compound & symmetry & system & functional & remark & result & experiment \\
\hline
tetragonal Al$_{2}$AsSb & P$\bar{4}$m2 & - & PET-MAD-S 1.6 (machine-learned potential) & - & volume 26.1 A^3/atom & - \\
cubic ReTe$_{2}$ (rhenium ditelluride) & Pa$\bar{3}$ & Bi on the Te site, 12.5% Bi & DFT-PBE & - & average DOS within approximately ±0.4 eV of the Fermi level 0.899 states/eV per atom & - \\
Zn3SeTe2 & P3m1 & (11-20) surface, 4.3 Å film & DFT (r2SCAN) & - & ionisation energy 5.76 eV & - \\
trigonal CNNbTa & P3m1 & - & DFT-PBEsol & - & average DOS within approximately ±0.4 eV of the Fermi level 0.380 states/eV per atom & - \\
rhombohedral BiSbSe$_{2}$Te & R3m & - & r2SCAN+D4 & - & hole conductivity effective mass (directional harmonic mean) 0.128 m_0 & - \\
(11$\bar{2}$0)-oriented rhombohedral AuIrSn$_{2}$Zr$_{2}$ surface & R3m & 9.0 Å film & hybrid DFT (HSE06) & - & ionisation energy 4.24 eV & - \\
MgCdSn2O6 & Cm & - & HSE06@PBE & - & calculated E$_{g}$ 2.69 eV & - \\
(010)-oriented monoclinic CoCuNiSn surface & P2$_{1}$/m & 8.6 Å film & DFT-PBE & - & net spin moment 0.40 μ_B/atom & - \\
Cu (copper) & - & (111) surface, 10.3 Å film & DFT (LDA) & - & work function φ 5.21 eV & work function 4.94 eV (single crystal, (111) face, clean surface) \\
(10$\bar{1}$0)-oriented trigonal N$_{3}$TiZr$_{2}$ surface & P$\bar{3}$m1 & 8.2 Å film & DFT-PBE & - & calculated E$_{g}$ 0.00 eV & - \\
trigonal HfSSe & P$\bar{3}$m1 & neutral S vacancy defect, 24-atom cell & PBE+D3(BJ) & - & average outward breathing displacement of the defect's nearest neighbours 0.063 Å; largest displacement magnitude among host-lattice atoms 0.063 Å & - \\
(10$\bar{1}$0)-oriented WZ aluminum arsenide surface & - & 10.4 Å film & DFT (r2SCAN) & doubtful: it includes the strain energy of another functional's geometry & surface energy σ 0.77 J m⁻² & - \\
(010)-oriented orthorhombic AlAs$_{3}$GaIn surface & Imm2 & 10.4 Å film & HSE06@PBE & - & calculated E$_{g}$ 1.42 eV & - \\
orthorhombic CoNiPd$_{2}$ & Pmmm & - & EAM (force field) & - & frequency of the lowest Γ-point optical mode (negative values denote imaginary frequencies) 92.21 cm-1 & - \\
(11$\bar{2}$0)-oriented trigonal GaIn$_{2}$Sb$_{3}$ surface & P3m1 & 4.5 Å film & DFT-PBEsol & - & ionisation energy 4.84 eV & - \\
NiSi2 & Fm-3m & (111) surface, 9.4 Å film & AM05 & - & average DOS within approximately ±0.2 eV of the Fermi level 0.346 states/eV per atom & - \\
rock-salt SiC & Fm-3m & (001) surface, 4.1 Å film & DFT-PBE & - & calculated E$_{g}$ 0.00 eV & bulk SiC (phase not stated): band gap 3.2 eV \\
InGaS2 & R3m & - & PBE0@PBE & - & calculated E$_{g}$ 2.27 eV & - \\
dolomite C$_{2}$CaMgO$_{6}$ & R$\bar{3}$ & Al on the C site, 1 in 8 & DFT-PBEsol & - & cell spin magnetic moment 1 Bohr magnetons; maximum local spin moment 0.236 Bohr magnetons & - \\
Ag & Fm-3m & (001) surface, 6.1 Å film & MEAM (force field) & - & surface energy σ 0.97 J m⁻² & Ag (Fm-3m): mean surface energy 1.13 J/m² \\
InGaAs2 & P3m1 & (11-20) surface, 10.4 Å film & PET-OMAD-S (machine-learned potential) & - & surface energy σ 0.47 J m⁻² & - \\
tetragonal CoGa$_{3}$ & P4$_{2}$/mnm & - & DFT-PBEsol & - & ρ$_{calc}$ 7.283 g/cm3; average nearest-neighbor distance ⟨d$_{NN}$⟩ 2.349 Å; lattice parameter along the a axis 6.191 Å; lattice constant c 6.379 Å; mean bond length at the Co site for 8-fold coordination 2.402 Å & a = 6.23, c = 6.431 Å \\
cubic K$_{2}$NaAlF$_{6}$ (dipotassium sodium hexafluoroaluminate) & Fm$\bar{3}$m & (110) surface, 5.7 Å film & r2SCAN+D3(BJ)-ATM & - & ionisation energy 7.76 eV & - \\
monoclinic Co$_{2}$Fe$_{3}$Pt & P2/m & Ni on the Co site (14-fold site), 25% Ni & DFT (LDA) & - & average DOS within approximately ±0.4 eV of the Fermi level 1.027 states/eV per atom; near-E$_{F}$ spin polarization -34.81 %; cell spin magnetic moment 21.91 Bohr magnetons; maximum local spin moment 2.714 Bohr magnetons & - \\
pyrite-type SiP2 & Pa-3 & (001) surface, 8.5 Å film & DFT-PBEsol & - & surface energy σ 0.74 J m⁻² & - \\
monoclinic O$_{7}$ScSi$_{2}$Y & C2 & Fe on the Si site, 1 in 6 & PBE0 & - & calculated HOMO-LUMO gap 3.045 eV; cell spin magnetic moment 4 Bohr magnetons; maximum local spin moment 3.060 Bohr magnetons & - \\
rhombohedral CdCl$_{2}$ (cadmium(II) chloride) & R$\bar{3}$m & - & r2SCAN+D3(BJ) & - & volume 24.7 A^3/atom & volume 24.94 Å³/atom (diffraction) \\
SnPtSe4 & C2/m & sheet, 1 layer & hybrid DFT (HSE06) & - & calculated E$_{g}$ 1.52 eV & - \\
ScGaO3 & R32 & - & DFT-PBE & doubtful: it includes the strain energy of another functional's geometry & formation energy from the elements -2.61 eV/atom & - \\
ReSSe & P-3m1 & - & r2SCAN+rVV10 & - & average DOS within approximately ±0.2 eV of the Fermi level 0.563 states/eV per atom & - \\
tetragonal CdGaInSe$_{4}$ & I$\bar{4}$ & neutral In-on-Cd antisite, 35-atom cell, from the pure elements & DFT-PBE & doubtful & defect formation enthalpy ΔH$_{f}$ 0.84 eV & - \\
Heusler MnCo2Si & Fm-3m & Ge substituting for Si, 1 in 8 & DFT-PBEsol & doubtful: the average over energy may be far from the value at the Fermi level itself, and can even change the other way & near-E$_{F}$ spin polarization 57.61 % & - \\